Calculated properties

Formula  Space group  experimental value  Method  Remark  Result
K2NiF4-type strontium orthostannate  I4/mmm  Sr2SnO4 (Cmce): optical gap = 4.6 eV (roughly, at an unstated temperature, by optical absorption)  r²SCANh  -  theoretical direct gap Eg^dir 4.89 eV; D_calc 5.77 g/cm³; energy relative to the most stable decomposition products 6 meV per atom
ScPdZnSi2  I-4m2  -  r2SCAN  -  E_f -0.65 eV atom⁻¹
YHBr2  P6_3/mmc  -  r²SCAN+rVV10  -  atomic volume 22.1 Å³ per atom
ordered MnNiSb0.5As0.5  I-42d  -  r2SCAN  -  atomic volume 15.9 Å³ per atom
cubic cesium calcium bromide  -  -  G0W0 with spin-orbit coupling  -  theoretical band-gap energy 7.17 eV
Ca3Co4Ga4  I-43m  -  r2SCAN  -  magnetic moment 0.00 μ_B/atom
Ru2NbSn  I4/mmm  -  the RPA on formation and cohesion (on PBEsol's orbitals)  from white Sn  E_f (RPA) -0.35 eV atom⁻¹
Hf6Hg2Se  P-62m  -  r2SCAN  -  compression modulus 130 GPa
Be2Ti2N3  R-3m  -  r2SCAN  -  D_calc 4.50 g/cm³; energy relative to the most stable decomposition products 108 meV per atom; atomization energy per atom 5.92 eV atom⁻¹; DOS(EF) 0.20 per eV per atom
Co6O(PO4)4  P-1  -  r²SCAN+U  -  atomic volume 11.8 Å³ per atom
RbLiSiP2  Cmme  -  r²SCAN+rVV10  -  D_calc 2.68 g/cm³; energy relative to the most stable decomposition products -52 meV per atom; atomization energy per atom 3.54 eV atom⁻¹
LaCoOsB2  I-4m2  -  r2SCAN  -  atomic volume 14.8 Å³ per atom